First-principles data

Measurements on HgSe (F-43m) at ambient pressure find a volume of 28.07 Å³/atom (diffraction). r2SCAN meta-GGA gives zinc-blende HgSe (at 4 GPa) a volume of 27.7 Å³/atom. Measurements on CdCl2 (C19, R-3m) at ambient pressure find a = 3.86, c = 17.5 Å. Measurements on CdCl2 (hexagonal, R-3m) at ambient pressure find a density of 4.047 g/cm³ (298 K). PBE+D3(BJ) predicts that rhombohedral cadmium chloride CdCl2 (space group No. 166) (at 3 GPa) has a lattice constant a of 3.786 Å, a lattice constant c of 16.51 Å, a density of 4.456 g/cm³, a mean distance to the nearest neighbour of 2.622 Å, a shortest distance from Cl to its first shell of neighbours of 2.622 Å and a longest distance from Cl to its first shell of neighbours of 2.622 Å. HSE06@PBE predicts that tetragonal LaOCl (space group No. 129) (at 4.5 GPa) has a calculated smallest direct gap of 5.897 eV. r2SCAN meta-GGA predicts that trigonal hafnium tungsten vanadium carbide HfWVC3 (space group No. 156) has a volume of 10.5 Å³/atom. LDA (VWN) predicts that trigonal beryllium zinc sulfide BeZnS2 (space group No. 156) has a hole mass (harmonic mean over directions) of 0.538 m_e. In experiments on unstrained B (β-rhombohedral, R-3m), the hole mass is 1.8 m_e. DFT (PBEsol) gives α-B (-1.6% biaxial strain in the (10-10) plane) a hole mass (harmonic mean over directions) of 0.275 m_e, an energy relative to the unstrained cell of 6.832 meV/atom and a mean in-plane stress, positive in tension of -9.689 GPa. In the lab, HfN (cubic, Fm-3m) at ambient pressure shows a resistivity of 33 μΩ cm (298 K). r2SCAN meta-GGA gives rock-salt HfN (at 1.5 GPa) a phonon-limited resistivity at 300 K of 15.4 μΩ cm. When LiCl (Fm-3m) is measured, the volume is 17.00 Å³/atom (diffraction). WC predicts that B1 LiCl has a volume of 16.4 Å³/atom. DFT-LDA predicts that CaNi2Si2 (space group I4/mmm) has a formation energy of -0.72 eV/atom. PET-OMAD-S (machine-learned potential) gives trigonal yttrium aluminum nitride YAlN2 (space group No. 156) a shear modulus (Hill average) of 25.92 GPa, a Young's modulus (Hill average) of 72.77 GPa, an elastic constant C11 of 175.9 GPa, an elastic constant C12 of 85.06 GPa, an elastic constant C13 of 105.5 GPa and an elastic constant C33 of 197.1 GPa. Measurements on LuNbO4 (C2/c) find a static permittivity of 17.4 (ceramic, microwave frequency (GHz)). DFT (PBEsol) predicts that tetragonal lutetium niobium oxide LuNbO4 (space group No. 141) has a static dielectric constant of 14.8. vdW-DF-cx predicts that tetragonal Li2HI (space group No. 123) has a calculated band gap of 3.18 eV. DFT-LDA gives tetragonal hafnium zirconium carbide HfZr2C3 (space group No. 139) a formation energy of -0.96 eV/atom. In the lab, ZnS (F-43m) at ambient pressure shows a volume of 19.78 Å³/atom (diffraction). PET-OMAD-S+D3(BJ) (machine-learned potential) predicts that zinc-blende ZnS (at 4.5 GPa) has a volume of 17.8 Å³/atom. DFT (PBEsol) gives double perovskite Ba2ZnWO6 (at 4 GPa) a lowest optical phonon at the zone centre (negative if imaginary) of 106.8 cm⁻¹, a mean lattice thermal conductivity at 300 K of 5.051 W/(m K) and a mean lattice thermal conductivity at 300 K with a single isotope of each element of 5.087 W/(m K). Measurements on MgS (Fm-3m) find a volume of 17.61 Å³/atom (diffraction). revTPSS gives rock-salt MgS (space group Fm-3m) a volume of 17.7 Å³/atom.